DFT results

* alpha-Cs3Sb2Cl9 (P-3m1): HSE06@PBE calculated band-gap energy 3.09 eV; vs expt.: optical gap = 2.86 eV (295 K, UV-vis absorption)
* CuPt-ordered InGaP₂, under 1 GPa: HSE06@PBE calculated band-gap energy 1.53 eV; vs expt.: InGaP2 (R3m) at ambient pressure: band gap = 1.8 eV (spontaneously ordered sample, approximate value)
* monoclinic Fe₂GeSi (P2₁), under 4.5 GPa: DFT-PBE calculated band-gap energy 0.00 eV
* trigonal ScY₃O₆ (P3̄m1): HSEsol calculated band-gap energy 4.77 eV